Computed values

When SrCaZnAs2 (Cmc21) is calculated with hybrid DFT (HSE06), the formation energy from the elements is -1.1 eV/atom.
When Mg₃TiAg₄ (P4/mmm, no. 123) is calculated with DFT (r2SCAN), the formation energy from the elements is -0.1 eV/atom.
When Zn3CdAl4As4O4 (P1) is calculated with r2SCAN+rVV10, the formation energy from the elements is -1.1 eV/atom.
We ran DFT-PBEsol on VCo₃S₄ (P4̄3m, no. 215) and found that its formation energy from the elements is -0.6 eV/atom.
We ran MACE-MPA-0+D3(BJ) (machine-learned potential) on SrH2PbO2Br2 (Cm) and found that its formation energy from the elements is -1.8 eV/atom.
We ran optB88-vdW on Si₁₀GeC (Cm, no. 8) (remark: doubtful: it includes the strain energy of another functional's geometry) and found that its formation energy from the elements is 0.1 eV/atom.
We ran PET-OMat-S (machine-learned potential) on AgTlTe (P6̄m2, no. 187) and found that its formation energy from the elements is -0.2 eV/atom. When AgTlTe (Pnma) is measured, the formation enthalpy is -64 kJ/mol (at 298 K, by electromotive force measurements).
We ran r2SCAN+D3(BJ) on ordered Si₀.₅Ge₀.₅S₂ (I4₁/a, no. 88) and found that its formation energy from the elements is -0.6 eV/atom.